Formula, Space group, System, Functional, Remark, Result, expt.
LuCrO3, Pnma, -, PBE, not the ground state; doubtful, ΔH_f -2.74 eV atom⁻¹, -
MgSiO3, R32, +2.4% uniaxial strain along [1-100], GW (G₀W₀@PBEsol), -, calculated smallest valence-to-conduction band gap at the same k-point 7.480 eV, "unstrained MgSiO3 (enstatite, Pbca): band gap = 8.8 eV (300 K, normal-incidence specular reflectance)"
tetragonal ordered SnHf0.5Zr0.5O3, P4/mmm, on the lattice of Pb2HfZrO6, LAK, doubtful, electron effective mass m* 0.29 m₀, -
AlGa2N3, Cc, -, LDA, -, calculated band-gap energy 2.82 eV, "AlGa2N3 (alloy, P63mc): band gap = 4.09 eV (film, photoluminescence peak)"
hexagonal BaIn2P2, P63/mmc, -, r²SCAN, without LO-TO splitting, ω_max(Γ) 270 cm-1, -
InGaSe3, -, sheet, HSE03, doubtful, electron affinity (EA) 5.67 eV, -
monoclinic GaAl2N2As, Cm, -, PBEsol, -, ΔH_f -0.62 eV atom⁻¹, -
monoclinic AlNbO4 (aluminum niobate), P21/c, -, MACE-MPA-0 (machine-learned potential), -, B_0 250 GPa, -
hexagonal Mg4InCrO7, P63/mmc, -, r²SCAN, -, largest local magnetic moment (spin contribution) 2.900 Bohr magnetons, -
TiPb2NbO6, Pmm2, -, r²SCAN, -, cell volume per atom 12.9 Å³ per atom, -
tetragonal ordered Sr0.5Ca0.5RuO3, I-42m, -, SevenNet-0 (machine-learned potential), -, cell volume per atom 12.2 Å³ per atom, -
orthorhombic Ga4As3Bi, Pmm2, "+1.5% biaxial strain in the (001) plane, other dimensions held", LAK, -, density of states within about 0.2 eV of the Fermi energy 0.005 states/eV per atom, -
orthorhombic Sc2GaN3, Immm, -, PBE, -, lowest zone-centre optic mode frequency (negative when imaginary) 74.46 cm-1, -
tetragonal Fe3Ni2, P4/mmm, -, LDA, -, density of states within about 0.2 eV of the Fermi energy 1.453 states/eV per atom; spin polarization near E_F -7.04 %; largest local magnetic moment (spin contribution) 2.592 Bohr magnetons, "Fe0.6Ni0.4 (alloy, Fm-3m): ordered moment = 2.44 μB (polycrystal, for Fe, 298 K, disordered, neutron scattering)"
BaNaZn2Ge2, P-6m2, -, MACE-MPA-0 (machine-learned potential), doubtful: it relaxed to a cell whose proportions differ from the given one's by over 8%, ΔH_f -0.27 eV atom⁻¹, -
monoclinic IrCoNi2Si4, Pm, -, GFN1-xTB (tight binding), doubtful: it relaxed to a cell whose proportions differ from the given one's by over 8%, VRH shear modulus G 51.57 GPa; VRH Young's modulus 136.3 GPa, -
γ-GaSe, R3m, -, PBE+D3(BJ), -, cell volume per atom 24.5 Å³ per atom, GaSe (P63/mmc): volume = 24.24 Å³/atom (diffraction)
hexagonal HfRhGe, P-62m, -, SevenNet-l3i5 (machine-learned potential), -, cell volume per atom 16.7 Å³ per atom, -
trigonal ordered W0.25Mo0.75N, P3m1, P3m1 order with 6% unlike pairs, PET-OMat-S (machine-learned potential), -, ΔH_f -0.44 eV atom⁻¹, -
tetragonal CaAg2GeO4, I-42m, -, PBEsol, -, ΔH_f -1.43 eV atom⁻¹, -
cubic Pb2YNbO6, Fm-3m, -, r²SCAN, -, ΔH_f -2.45 eV atom⁻¹, -
Ta3NbC4, I4/mmm, -, PET-MAD-S 1.6 (machine-learned potential), -, ΔH_f -0.73 eV atom⁻¹, -
rhombohedral Ti2ScBiO6, R3, -, SevenNet-0 (machine-learned potential), doubtful: it relaxed to a cell whose proportions differ from the given one's by over 8%, B_0 138 GPa, -
trigonal ordered InSb0.25As0.75, P3m1, +1.6% biaxial strain in the (0001) plane, PBEsol, -, calculated band-gap energy 0.00 eV, -